Computed values

At the DFT-PBEsol level, PbO (space group P6₃/mmc) shows a volume per atom of 17.0 Å^3/atom. Experiment gives PbO (P4/nmm) a volume of 19.67 Å³/atom (182 K, diffraction).

At the SCAN+rVV10 level, PbS₂ (space group I4/mcm) shows a volume per atom of 23.4 Å^3/atom.

At the DFT-PBEsol level, IrRhZnGa (space group F-43m) (+3% biaxial strain parallel to (110)) shows a volume per atom of 13.8 Å^3/atom.

At the rVV10 level, Lu₂N (space group R-3m) shows a volume per atom of 18.9 Å^3/atom.